DFT results

Formula, Symmetry, Method, Result, measured
SrAuSb, P6₃/mmc, r2SCAN+rVV10, net magnetic moment 0.0 μB per atom, -
Li₃SiB₃O₈, P2, DFT-r2SCAN, net magnetic moment 0.0 μB per atom, -
Ag₃PS₄, Cm, DFT-r2SCAN, theoretical band gap 1.5 eV, "Ag3PS4 (Pmn21): band gap = 2.43 eV (powder, diffuse reflectance)"
YBiNb₂O₈, C2, DFT-r2SCAN, volume 13 Å³ per atom, -
ZrGeTe, P4/nmm, "r2SCAN+D4, from the optical spectrum", plasma energy of the free electrons 3.30 eV, -
BaSrCdSb₂, Cmc2₁, r2SCAN+rVV10, formation energy -1.1 eV per atom, -
KNb₂O₅, I4₁/amd, DFT-r2SCAN, net magnetic moment 0.0 μB per atom, -
Mo₅B₄C, P4̄m2, time-dependent LDA, main peak of electron energy loss by TDDFT 26.4 eV, -
FeSi-type CoSi, -, "PBEsol, Reuss's bound at 300 K", Reuss bulk modulus at 300 K by PBEsol 230.4 GPa, bulk modulus = 207 GPa
laurite (RuS₂), -, DFT-r2SCAN, volume 15 Å³ per atom, volume = 14.72 Å³/atom (diffraction)
Li₂Hg₂GePo₅, C2, DFT-HSE06, formation energy -0.3 eV per atom, -
Th₂AsS, R3̄m, DFT-r2SCAN, phonon-limited resistivity at 300 K along the best direction 19.83 μΩ cm; ratio of the highest to the lowest resistivity by direction 1.10; phonon-limited resistivity at 77 K by Ziman's formula in r2SCAN 4.01 μΩ cm; rise of the phonon-limited resistivity with temperature at 300 K in r2SCAN 0.35 % per K; Drude lifetime of the electrons at 300 K in r2SCAN 10.3 fs; plasma energy in r2SCAN 4.81 eV, -